Simulation summary

Q: What does CHGNet 0.3.0 (machine-learned potential) give for CdZnTe$_{2}$ (No. 156) (under biaxial strain of -0.75% in the (0001) plane)?
A: The atomic volume is 32.5 Å³/atom.

Task: estimate the PBEsol result for Mn2Ni4ZnGe (C2/m).
Answer: atomic volume 11.5 Å³/atom

Q: What does PET-OMAD-S (machine-learned potential) give for SnSi$_{2}$ (No. 139)?
A: The atomic volume is 18.8 Å³/atom.

Task: estimate the r2SCAN result for LaLuAl2O6 (P-3m1) (+1.5% biaxial strain in the (11-20) plane).
Answer: atomic volume 12.5 Å³/atom

Q: What does revPBE+D3(BJ) give for AlBN2 (P-3m1) (at 6 GPa)?
A: The atomic volume is 10.2 Å³/atom.

Task: estimate the PET-OMat-S+D3(BJ) (machine-learned potential) result for Mg$_{5}$S$_{3}$SeTe (No. 44).
Answer: atomic volume 24.8 Å³/atom

Task: estimate the LDA result for Al$_{3}$NPSb (No. 156).
Answer: atomic volume 18.7 Å³/atom

In the lab, unstrained Sc (P63/mmc) shows a volume of 24.81 Å³/atom (diffraction).
Task: estimate the PBEsol result for Sc (R-3m) (+1% biaxial strain in the (0001) plane).
Answer: atomic volume 23.9 Å³/atom